{"compound": "CsRbSnCl6", "space_group": "F-43m, #216", "method": "optB88-vdW", "modulus of rigidity (Hill average) [GPa]": 8.36, "E_Hill [GPa]": 21.55, "elastic tensor component C11 [GPa]": 24.41, "elastic tensor component C12 [GPa]": 13.38, "elastic tensor component C44 [GPa]": 11.04}
{"compound": "CuCl2", "space_group": "Fm-3m, #225", "method": "PBE+D3(BJ)", "mass density [g/cc]": 3.956, "⟨dNN⟩ [angstrom]": 2.637, "unit-cell parameter a [angstrom]": 6.089, "minimum pair distance r_min around Cu sites [angstrom]": 2.637, "lab value": "CuCl2 (phase not stated): density = 3.4 g/cm³ (monoclinic)"}
{"compound": "MnCuTe2", "space_group": "P-3m1, #164", "system": "+1.5% [11-20]/[0001] shear strain", "method": "GGA-PBE", "magnetic moment [Bohr magnetons per atom]": 1.0}
{"compound": "InGa2N3", "space_group": "P3m1, #156", "method": "PBE0@PBE", "computed min. direct gap [eV]": 1.884}
{"compound": "Li6NbAsO8", "space_group": "P2, #3", "system": "uniaxial strain ε = +3% along [010]", "method": "vdW-DF-C09", "average volume per atom [Å³ per atom]": 9}
{"compound": "PbSiGe2", "space_group": "P-4m2, #115", "system": "P-4m2 ordering", "method": "GGA-PBEsol", "unit-cell parameter a [angstrom]": 4.146, "unit-cell parameter c [angstrom]": 6.025, "mass density [g/cc]": 6.103, "⟨dNN⟩ [angstrom]": 2.509}
{"compound": "Co2Si-type Ni2Ge", "method": "SevenNet-0 (machine-learned potential)", "average volume per atom [Å³ per atom]": 12}
{"compound": "KSn2Cl5", "space_group": "I4/mcm", "system": "at 2 GPa", "method": "r²SCAN", "remark": "without LO-TO splitting", "maximum zone-center phonon frequency (no LO-TO splitting) [cm^-1]": 251}
{"compound": "MgIr4O8", "space_group": "R3m, #160", "method": "GGA-PBEsol", "density of electronic states g(E) within roughly 0.4 eV on either side of the Fermi level [states/eV per atom]": 0.585}
{"compound": "HgCuBr2", "space_group": "P-4m2, #115", "method": "RPBE+D3", "density of electronic states g(E) within roughly 0.2 eV on either side of the Fermi level [states/eV per atom]": 0.600, "average vF [10⁵ m/s]": 2.429}
{"compound": "Ge2SeS", "space_group": "Pmc21, #26", "method": "r²SCAN", "computed band gap Eg [eV]": 1.1, "lab value": "Ge2SeS (alloy, Pnma): band gap = 1.38 eV (polarised absorption and photoreflectance)"}
{"compound": "α-Ti3C2Al", "method": "PET-OMAD-S (machine-learned potential)", "average volume per atom [Å³ per atom]": 12}
{"compound": "Mo5As4", "space_group": "I4/m, #87", "system": "+1.12% [100]/[001] shear strain", "method": "GGA-PBEsol", "density of electronic states g(E) within roughly 0.2 eV on either side of the Fermi level [states/eV per atom]": 0.469, "E_strain [meV atom⁻¹]": 0.691, "shear component of the stress tensor [GPa]": 1.186}
{"compound": "KAgO", "space_group": "F-43m, #216", "method": "SevenNet-0 (machine-learned potential)", "softest optical mode frequency at q = 0 (negative if unstable) [cm^-1]": -57.97}
{"compound": "2H-WSSe", "system": "+1.8% [0001]/[11-20] shear strain", "method": "LDA", "E_strain [meV atom⁻¹]": 0.397, "shear component of the stress tensor [GPa]": 0.386}
{"compound": "K2CuNiF6", "space_group": "P4mm", "method": "r²SCAN", "largest local magnetic moment (spin contribution) [Bohr magnetons]": 1.770}